Simulation summary

DFT-LDA gives C1 Se2 in Cmce (remark: doubtful: it relaxed to a cell whose proportions differ from the given one's by over 8%) a volume of 24.1 Å³ per atom.

vdW-DF-cx predicts that Al1 As2 B1 in R3m has a volume of 18.4 Å³ per atom.

HISS predicts that Ag1 Ca1 O4 Sb1 in I-4 (remark: doubtful: it relaxed to a cell whose proportions differ from the given one's by over 8%) has a volume of 19.8 Å³ per atom.

DFT (PBEsol) predicts that CaCuGe in P4/nmm has a volume of 19.4 Å³ per atom. In the lab, CaCuGe (Pna21) shows a volume of 19.46 Å³/atom (diffraction).

DFT (PBEsol) predicts that Br1 H1 In1 in C2/m has a volume of 28.8 Å³ per atom.

HSE06 hybrid DFT gives MgAl2Se4 spinel a volume of 22.2 Å³ per atom.

r2SCAN+rVV10 gives Cs2 Mg3 S8 Zr2 in P-1 a volume of 27.2 Å³ per atom.

HSE06 hybrid DFT gives Ga5 N3 O3 in Pmm2 a volume of 12.4 Å³ per atom.

DFT (PBEsol) gives Hf1 N2 Zn1 in P3m1 (+4.5% uniaxial deformation along [0001]) a volume of 12.3 Å³ per atom.

Tersoff (force field) gives Ge1 Si5 in Imm2 (external pressure of 2 GPa) a volume of 20.0 Å³ per atom.

r2SCAN meta-GGA gives Se1 Te1 Y2 in R3m (+1.5% uniaxial deformation along [11-20]) a volume of 26.8 Å³ per atom.

DFT (PBEsol) predicts that Cd3 S2 Se2 Zn1 in P3m1 has a volume of 24.9 Å³ per atom.

r2SCAN meta-GGA gives Au1 In1 Ni1 Pd1 in Pmmm (-1% (001) biaxial strain) a volume of 15.4 Å³ per atom.

r2SCAN meta-GGA predicts that WRu in P-1 has a volume of 14.7 Å³ per atom.

HSE06 hybrid DFT gives Ti1 Zn1 Zr1 in P4/nmm a volume of 18.3 Å³ per atom.

HSE06+D3(BJ) gives S3 Sn2 Te1 in P-3m1 a volume of 24.0 Å³ per atom.

r2SCAN+rVV10 gives Br2 Pd1 Se6 in P-1 a volume of 26.7 Å³ per atom.

vdW-DF3-opt2 gives Ba3 Ca1 O5 Sr1 in Cm a volume of 19.0 Å³ per atom.

DFT (PBEsol) predicts that ZnWO4 in P2/c (-2% uniaxial strain along [010]) has a volume of 10.8 Å³ per atom. In the lab, unstrained ZnWO4 (P2/c) shows a volume of 11.07 Å³/atom (293 K, diffraction).

r2SCAN+D3(BJ) gives Ba2 Ca1 Sr1 Te4 in I4/mmm a volume of 39.2 Å³ per atom.

r2SCAN+SOC predicts that Cu1 Lu1 S3 Sr1 in Cmcm has a volume of 21.0 Å³ per atom. In experiments on Cu1 Lu1 S3 Sr1 (Cmcm), the volume is 21.15 Å³/atom (298 K, diffraction).

MS0 gives Al2CO in R-3m (at 3 GPa) a volume of 9.8 Å³ per atom.

MACE-MPA-0 (machine-learned potential) gives Al4 Cu1 Ir2 Pt1 in C222 a volume of 14.0 Å³ per atom.

SevenNet-0 (machine-learned potential) gives Au5 Er1 in F-43m a volume of 19.9 Å³ per atom.